V2Se5 (space group I4/mmm) was studied in LAK (remark: doubtful: it includes the strain energy of another functional's geometry), where its formation energy from the elements equals -0.13 eV/atom.

TiVO4 (space group Cmmm) was studied in PBEsol, where its crystal density equals 4.493 g/cc, its mean nearest-neighbor separation equals 1.919 Å, its lattice parameter a equals 6.440 Å, its lattice constant b equals 6.501 Å, its unit-cell parameter c equals 2.875 Å and its d_min(V–any atom) equals 1.909 Å.

LiAg (space group P3m1) (+3% uniaxial strain along [11-20], other dimensions held) was studied in WC (remark: doubtful), where its strain energy per atom equals 2.844 meV/atom.

Within BLYP, yttrium fluoride (YF3) (space group Pm-3m) is found to have a mean atomic volume of 21.3 Å3/atom. As measured, YF3 (Pnma) has a volume of 11.96 Å³/atom (diffraction).

Mn2SbPSe6 (space group R3) (under biaxial strain of +2.4% in the (0001) plane) was studied in rVV10, where its electronic density of states near the Fermi level (within about 0.2 eV) equals 0.357 states/eV per atom, its degree of spin polarisation around E_F equals 94.85 %, its maximum local spin moment equals 3.840 Bohr magnetons, its strain energy per atom equals 7.533 meV/atom and its mean in-plane stress σ_∥ (positive = tensile) equals 2.031 GPa.

rubidium triiodide (RbI3) (space group I4/mmm) was studied in PBEsol, where its formation energy from the elements equals -0.82 eV/atom. In experiments on RbI3 (Pnma), the formation enthalpy is -82.8 kcal/mol (298 K).

Within PBE0@PBE, GeSi7C8 (space group P3m1) (uniaxial strain ε = -1% along [0001]) is found to have a calculated smallest valence-to-conduction band gap at the same k-point of 5.054 eV.

Ag4InBi (space group R3) was studied in PBEsol, where its formation energy from the elements equals 0.01 eV/atom.

SnSrTi2O6 (space group Amm2) was studied in PBEsol (remark: without LO-TO splitting), where its maximum zone-center phonon frequency (no LO-TO splitting) equals 722 1/cm.

Within PET-OMat-S (machine-learned potential), NaCl-type cadmium selenide (uniaxial strain ε = +3.6% along [111]) is found to have a minimum optical phonon frequency ω_min at the Γ point (imaginary modes negative) of 71.27 1/cm.

Within WC, InSc5N6 (space group Cm) is found to have a conduction-band effective mass of 0.52 m0.

Within MS2, a nanosheet of cobalt(II) bromide (CoBr2) is found to have a CBM depth below vacuum of 5.00 eV.

CeAlGe (space group I41md) (uniaxial strain ε = +1.5% along [100]) was studied in SevenNet-l3i5 (machine-learned potential), where its mean atomic volume equals 22.5 Å3/atom.

Within LDA, Mg2Zn3O5 (space group Imm2) (under biaxial strain of -0.75% in the (001) plane) is found to have a strain energy per atom of 0.355 meV/atom and a mean in-plane stress σ_∥ (positive = tensile) of -0.656 GPa.

Sn2Hg3Se4Te (space group I4mm) was studied in PBE (remark: doubtful), where its electronic density of states near the Fermi level (within about 0.2 eV) equals 0.259 states/eV per atom.

Within PBE, CsRbSnBr6 (space group F-43m) (at the lattice parameters of CsRbSnI6) is found to have a mean nearest-neighbor separation of 3.018 Å and an average distance from the Br site to the atoms in its nearest-neighbour shell of 2.670 Å.

SnSi5 (space group C2/m) was studied in HSE06, where its calculated VBM–CBM gap equals 0.58 eV.

Re2Se4Cl5 (space group P1) was studied in rev-vdW-DF2, where its conduction-band effective mass equals 2.56 m0.

Pb3Zn2SeTe4 (space group C2/m) (uniaxial strain ε = +0.8% along [100]) was studied in r2SCAN, where its longest center-to-vertex distance in the Zn coordination polyhedron equals 2.712 Å and its average lateral strain equals -0.191 %.

Sn2GeSe6 (space group P-31m) (under biaxial strain of +2.4% in the (0001) plane) was studied in TASK, where its calculated VBM–CBM gap equals 0.88 eV.

Within r2SCAN, Zr4WC5 (space group R-3m) is found to have an electronic density of states near the Fermi level (within about 0.2 eV) of 0.210 states/eV per atom.

Within PBE, HfTiZr2O8 (space group I-42m) (under biaxial strain of -0.75% in the (110) plane) is found to have a static dielectric constant ε_0 of 39.9.

Within r2SCAN+rVV10, CdB2ZrO6 (space group R-3) (under biaxial strain of +2% in the (0001) plane) is found to have a calculated VBM–CBM gap of 4.14 eV.

Cs2LiInBr6 (space group P4/mmm) was studied in PBEsol, where its crystal density equals 4.384 g/cc, its mean nearest-neighbor separation equals 2.855 Å, its lattice parameter a equals 5.455 Å, its unit-cell parameter c equals 11.04 Å and its average distance from the Br site to its 2 nearest neighbors equals 2.738 Å.